As measured, LiH4PCO3 (P21/c) has a volume of 9.95 Å³/atom (85 K, diffraction). Within r2SCAN+D3(BJ), monoclinic LiH₄PCO₃ (P2₁/c) is found to have an average volume per atom of 9.6 A^3/atom.
cubic SiC₂N₄ (Pn3̄m) (+3.6% (111) biaxial strain) was studied in TASK, where its onset of the high-absorption region (α ≥ 10/μm) equals 5.615 eV, its R at 589 nm equals 5.426 %, its refractive index n (λ = 589 nm) equals 1.607, its extinction coefficient κ (λ = 589 nm) equals 0.000, its refractive index n (λ = 193 nm) equals 1.929 and its extinction coefficient κ (λ = 193 nm) equals 1.289.